Computed values

Na6CdGe2 (C2/m) / PBEsol / average DOS within approximately ±0.4 eV of the Fermi level: 0.195 states/eV per atom
orthorhombic Zn4S2SeTe (Pmm2), Se_S⁰ center, 32-site supercell, all Δμ = 0 relative to the elemental phases / PET-OMat-S (machine-learned potential) / energy of formation: 0.13 eV
trigonal In6NP4As (P3m1), Sn_In center (site 2 of 6), 1 of 18 replaced / HSE06 / computed highest occupied to lowest unoccupied eigenvalue gap: 0.000 eV
tetragonal Rb2Al3 (I4/mmm) / MACE-MPA-0 (machine-learned potential) / elastic constant C44: 10.31 GPa / max. Γ phonon freq. (computed cell): 281.9 cm⁻¹ / Hill-averaged Poisson ratio: 0.226 / longitudinal wave speed cL in a polycrystal: 3.506 km/s / vt (polycrystal): 2.086 km/s / Debye characteristic temperature from elastic data: 216.5 K
trigonal GeBiTe3 (P-31m) / HSE06+D3(BJ) / volume per atom: 31.3 Å³/atom
monoclinic Sc8RuCu2 (C2/m), (110) slab, thickness t = 13.4 Å / PBEsol / average DOS within approximately ±0.2 eV of the Fermi level: 1.051 states/eV per atom
monoclinic Y6AuAg5 (P2/m) / PBEsol (remark: doubtful: it relaxed to a cell whose proportions differ from the given one's by over 8%) / volume per atom: 22.9 Å³/atom
SrAu3Zn2 (P6/mmm) / PBEsol / elastic constant C33: 149.4 GPa / elastic constant C44: 37.18 GPa / Hill-averaged Poisson ratio: 0.364
tetragonal YCuOSe (P4/nmm), Li_Cu center, 1 of 8 replaced / DD-RSH-CAM / computed maximum bandgap in the neighbourhood of the Fermi energy: 3.170 eV / computed highest occupied to lowest unoccupied eigenvalue gap: 3.170 eV [measured: undoped YCuOSe (tetragonal layered LaCuOS-type, P4/nmm): band gap = 2.58 eV (powder, diffuse reflectance)]
rhombohedral CaHfN2 (R-3m) / SevenNet-0 (machine-learned potential) / volume per atom: 13.2 Å³/atom
Pt5PbSi (P4/mmm), Ga substituting for Si, 1 in 4 / HSE06 / average DOS within approximately ±0.4 eV of the Fermi level: 0.198 states/eV per atom
orthorhombic Mn2Co5Ni (Cmmm), Fe_Mn center, 1 of 8 replaced / r²SCAN / average DOS within approximately ±0.4 eV of the Fermi level: 0.902 states/eV per atom / electron spin polarization in an energy window around EF: -30.29 % / net spin magnetization integrated over the cell: 60.4 μ_B / maximum spin magnetic moment on a single atom: 3.169 μ_B
monoclinic Pb3SSeTe (C2/m) / optB86b-vdW (remark: doubtful: it includes the strain energy of another functional's geometry) / formation energy from the elements: -0.54 eV/atom
hexagonal Hf4GaSnN2 (P-6m2), (11-20) slab, thickness t = 4.8 Å / r²SCAN / surface energy per unit area: 1.74 J/m2
BaMnPtO6 (P312) / TASK / maximum spin magnetic moment on a single atom: 2.872 μ_B
HCoO2 (R-3m), (11-20) surface, 11.4 Å film / r²SCAN / maximum spin magnetic moment on a single atom: 2.744 μ_B
monoclinic CdBiS2Cl (C2/m) / HSE06 / a: 12.95 angstrom / unit-cell edge length b: 3.976 angstrom / unit-cell edge length c: 9.555 angstrom
orthorhombic WPt2 (Immm), In_Pt center, 5.56% In-doped / r²SCAN / a: 2.778 angstrom / unit-cell edge length b: 3.987 angstrom / unit-cell edge length c: 8.313 angstrom / average distance from the dopant site to its 12 nearest neighbors: 2.826 angstrom / change in cell volume per atom: 1.158 %
stannic oxide (SnO2), Sb_Sn center in a sheet, 1 of 12 replaced / r²SCAN (remark: doubtful: two programs disagree under PBEsol) / substitution energy: 1.87 eV
monoclinic Pb3SnS4 (P2_1/m), Va_Pb⁰ center (site 3 of 3), 32 atoms per supercell / r²SCAN / net spin magnetization integrated over the cell: 0.000 μ_B / maximum spin magnetic moment on a single atom: 0.000 μ_B
monoclinic TaW2S6 (Cm), Va_S⁰ center (site 2 of 6), 27 atoms per supercell / rVV10 / average DOS within approximately ±0.4 eV of the Fermi level: 0.361 states/eV per atom
tetragonal CoPt3 (P4/mmm) / PET-OMat-S (machine-learned potential) / bulk modulus B: 203 GPa
TlCr3Se5 (P-1) / HSE12s / average DOS within approximately ±0.4 eV of the Fermi level: 0.016 states/eV per atom / maximum spin magnetic moment on a single atom: 3.221 μ_B
hexagonal Sc3RhIn3Sn2 (P-62m), (10-10) slab, thickness t = 19.0 Å / PET-OMAD-S (machine-learned potential) / surface energy per unit area: 0.87 J/m2
B3 beryllium sulphide, Bi_Be center, 3.7% Bi-doped / DD-r²SCANH (remark: doubtful) / net spin magnetization integrated over the cell: 0.250 μ_B / maximum spin magnetic moment on a single atom: 0.070 μ_B
NiBiTe (Pmn21), Cu substituting for Ni, 1 in 8 / r²SCAN / a: 4.019 angstrom / unit-cell edge length b: 5.430 angstrom / unit-cell edge length c: 6.488 angstrom / average distance from the dopant site to its 6 nearest neighbors: 2.723 angstrom / change in cell volume per atom: 1.091 %
orthorhombic Pt5PdGe2Si (Amm2), (010) slab, thickness t = 5.7 Å / r²SCAN / work function Φ: 5.12 eV
hexagonal La7Ir3 (P6_3mc), Va_La⁰ center (site 3 of 3), 40 atoms per supercell / r²SCAN+SOC / average DOS within approximately ±0.4 eV of the Fermi level: 0.992 states/eV per atom
trigonal HfPt4Se10 (P-3m1), H_i⁰ center, 45 atoms per supercell / r²SCAN+D3(BJ) / average DOS within approximately ±0.4 eV of the Fermi level: 0.168 states/eV per atom
tetragonal Ag2CuSbTe4 (I-42m), (100) slab, thickness t = 15.5 Å / optPBE-vdW / average DOS within approximately ±0.2 eV of the Fermi level: 0.527 states/eV per atom
monoclinic Mn2TiSe4 (Cm), (010) slab, thickness t = 5.2 Å / HISS / E_vac − E_CBM: 5.32 eV
rhombohedral manganese(II) selenide (MnSe) (R-3m) / AM05 (remark: not the ground state) / average DOS within approximately ±0.4 eV of the Fermi level: 0.765 states/eV per atom / electron spin polarization in an energy window around EF: -14.92 % / maximum spin magnetic moment on a single atom: 3.782 μ_B